Simulation summary

Measurements on unstrained RuTi (B2, Pm-3m) find a band gap of 0 eV (a metal, no gap). r2SCAN predicts that RuTi [#129] (lattice parameters set to TiCu values) has a computed VBM–CBM gap of 0.00 eV.
Measurements on MoWS2Se2 (alloy, P63/mmc) find an optical gap of 1.74 eV (nanostructure, UV-Vis absorbance). HSE06@PBE gives MoWS2Se2 [#6] ((001) plane strained biaxially by +1.5%) a computed VBM–CBM gap of 1.18 eV.
LAK gives ZrHfN2 [#123] (uniaxial strain ∥ [100]: +2%) a computed VBM–CBM gap of 0.00 eV.
PBE gives a sheet of MgCdCl4 a computed VBM–CBM gap of 4.16 eV.
PBEsol predicts that SrPbGe2O6 [P4/mmm] (+2.25% uniaxial strain along [001], other dimensions held) has a computed VBM–CBM gap of 0.00 eV.
PBEsol0 predicts that AlGa2Sc3N6 [#8] ((100) plane strained biaxially by -0.8%) has a computed VBM–CBM gap of 4.35 eV.
PBEsol+SOC gives Hf8C5 [#166] a computed VBM–CBM gap of 0.00 eV.
HSE06@PBE gives an ultrathin sheet of SnZrS4 (in-plane strain: -0.5%, biaxial) a computed VBM–CBM gap of 1.11 eV.
In the lab, Si (Fd-3m) shows a band gap of 1.1 eV (diamond cubic). HSE06 predicts that diamond cubic Si has a computed VBM–CBM gap of 1.21 eV.
In the lab, unstrained AlAs (cubic, F-43m) shows a band gap of 2.16 eV (indirect). PBE0@PBE predicts that B3 AlAs (uniaxial strain ∥ [001]: -2.4%) has a computed VBM–CBM gap of 2.57 eV.
PBEsol gives Ni6PtFe [#123] ((001) plane strained biaxially by -3%) a computed VBM–CBM gap of 0.00 eV.
HSE06@PBE predicts that Ga2AlInS6 [#8] (uniaxial strain ∥ [010]: +1.5%) has a computed VBM–CBM gap of 2.46 eV.
PBE predicts that ZrIn2PbO6 [#155] (under an applied pressure of 4.5 GPa) has a computed VBM–CBM gap of 1.83 eV.
GFN1-xTB (tight binding) gives Mo4S3Se5 [P3m1] (+1.6% biaxial strain in the (0001) plane) (remark: doubtful: it relaxed to a cell whose proportions differ from the given one's by over 8%) a computed VBM–CBM gap of 0.33 eV.
r2SCAN gives Pd4Se3S5 [#146] (+3% biaxial strain in (10-10), no Poisson relaxation) a computed VBM–CBM gap of 0.00 eV.
PBE+D3(BJ) gives Pt3TaS6Te2 [#187] a computed VBM–CBM gap of 0.00 eV.
HSE06@PBE gives Cd4SSeTe2 [#6] (under an applied pressure of 1 GPa) a computed VBM–CBM gap of 0.80 eV.
HSE06 predicts that ScGe2GaTe5 [P3m1] has a computed VBM–CBM gap of 0.00 eV.
PBEsol predicts that Ta2LuYO8 [#3] ((010) plane strained biaxially by +1.2%) has a computed VBM–CBM gap of 3.96 eV.
LDA gives TiTa2NbN4 [R3m] (at 2 GPa) a computed VBM–CBM gap of 0.00 eV.
HSE06 gives Al2Sc3InN6 [#156] (lattice parameters set to InGa3Al2N6 values) a computed VBM–CBM gap of 3.14 eV.
In the lab, unstrained Zn2SiO4 (willemite, R-3) shows a band gap of 5.4 eV. PBE0@PBE gives Zn2SiO4 phase II ([110], [001] shear strain component = +6.75%) a computed VBM–CBM gap of 5.15 eV.
In experiments on Zn0.6Mg0.4O (alloy, wurtzite, P63mc), the optical gap is 4.35 eV (film, 298 K, direct-gap plot, excitonic edge, barrier layer, optical transmittance). PBEsol gives Zn3Mg2O5 [#160] ((0001) plane strained biaxially by +2.4%) a computed VBM–CBM gap of 1.17 eV.
PBE0@PBE predicts that an ultrathin sheet of HgCl2 (lattice parameters set to CdCl2 values) has a computed VBM–CBM gap of 4.68 eV.
PBE0@PBE gives Ca3AsBr3 [#221] a computed VBM–CBM gap of 3.31 eV.
PBE predicts that NbTa [#65] ([010], [001] shear strain component = +2.25%) has a computed VBM–CBM gap of 0.00 eV.
RPBE predicts that WNbS2Se2 [#187] ((0001) plane strained biaxially by -1%) has a computed VBM–CBM gap of 0.00 eV.
When unstrained Sn (α, Fd-3m) is measured, the band gap is 0.0 eV (300 K). PBEsol predicts that body-centered tetragonal Sn [#139] (uniaxial strain ∥ [100]: -1.2%) has a computed VBM–CBM gap of 0.00 eV.
When Ta2O5 (phase not stated) is measured, the band gap is 3.9 eV. HSEsol predicts that Ta2O5 [Cmmm] (started as P2/m) has a computed VBM–CBM gap of 3.48 eV.
HSE06 gives AlBN2 [#38] (under an applied pressure of 1 GPa) a computed VBM–CBM gap of 3.84 eV.
r2SCAN predicts that LaBrCl2 [#6] (uniaxial strain ∥ [100]: -1.5%) has a computed VBM–CBM gap of 4.22 eV.
When MnSi (P213) is measured, the band gap is 0 eV (a metal, no gap). optB88-vdW gives MnSi [P63/mmc] (started as wurtzite) a computed VBM–CBM gap of 0.00 eV.